Q: What does DFT-PBEsol give for the lanthanum yttrium titanium oxide LaY2TiO (space group P4/mmm, No. 123)?
A: The density of states within about 0.2 eV of the Fermi energy is 1.180 states/eV per atom, the modulus of rigidity (Hill average) is 44.06 GPa, the Hill Young's modulus E_H is 111.3 GPa, the elastic tensor component C11 is 127.8 GPa, the elastic tensor component C12 is 69.41 GPa and the elastic tensor component C13 is 45.00 GPa.

Task: estimate the DFT-r2SCAN result for La2PdCu (space group Fm-3m).
Answer: average volume per atom 24.6 Å^3/atom

Q: What does DFT-HSE06 give for zinc tungsten oxide (space group P2/c, No. 13) (+2% uniaxial deformation along [010], cell otherwise fixed) (remark: without LO-TO splitting)?
A: The highest optical phonon frequency at Γ is 919 cm⁻¹.
In the lab, unstrained ZnWO4 (wolframite, monoclinic, P2/c) shows a highest zone-centre phonon of 908 cm⁻¹ (powder, 300 K, Raman scattering).

Q: What does PET-MAD-S 1.6 (machine-learned potential) give for Mo4AlSiN2 (space group P-6m2, No. 187) (remark: without LO-TO splitting)?
A: The highest optical phonon frequency at Γ is 574 cm⁻¹.

Q: What does RPA@r2SCAN give for zirconium monosilicide (space group Fm-3m, No. 225)?
A: The formation energy per atom is -0.65 eV per atom.
Measurements on ZrSi (phase not stated) find a formation enthalpy of -149.5 kJ/mol.

Q: What does DFT-r2SCAN give for LaTe2 (space group C2/m)?
A: The minimum optical phonon frequency ω_min at the Γ point (imaginary modes negative) is 42.33 cm⁻¹.

Q: What does HSE06+D3(BJ) give for Hf2Se3Te (space group P3m1, No. 156) (-1.5% axial strain in the [1-100] direction)?
A: The theoretical E_g is 0.00 eV.

Q: What does DFT-HSE06 give for Si3C (space group P3m1, No. 156)?
A: The theoretical E_g is 0.00 eV.

Q: What does DFT-r2SCAN give for Ca3Ta2O8 (space group R-3m)?
A: The theoretical minimum vertical band gap is 4.795 eV.

Task: estimate the DFT-PBEsol result for the sodium lithium strontium phosphide Na2Li2SrP2 (space group R-3m, No. 166).
Answer: incompressibility 37 GPa

Task: estimate the DFT-r2SCAN result for MgGaAlO4 (space group Imma).
Answer: formation energy per atom -2.81 eV per atom

Task: estimate the DFT-r2SCAN result for Al5P2As2Sb (space group I-4m2, No. 119) (in the Ga5P2As2Sb lattice).
Answer: mean NN distance 2.438 Å and avg. NN distance at the Al site (4 neighbors) 2.459 Å

Q: What does AM05 give for the magnesium ruthenium copper silicide MgRuCuSi (space group F-43m, No. 216)?
A: The density of states within about 0.2 eV of the Fermi energy is 0.432 states/eV per atom and the mean Fermi speed is 6.382 10⁵ m/s.

Q: What does rigid-ion Morse (force field) give for rhombohedral BaTiO3 (space group R3m) (+2.4% biaxial strain in the (0001) plane) (remark: doubtful)?
A: The strain energy is 16.32 meV atom⁻¹ and the avg. in-plane stress (+ = tension) is 8.146 GPa.

Q: What does mBEEF give for Li2CdSnS3Se (space group Cm, No. 8)?
A: The average volume per atom is 23.6 Å^3/atom.

Q: What does DFT-r2SCAN give for magnesium monosulfide (space group P42/mnm, No. 136) (+2% (110) biaxial strain)?
A: The strain energy is 5.649 meV atom⁻¹ and the avg. in-plane stress (+ = tension) is 1.931 GPa.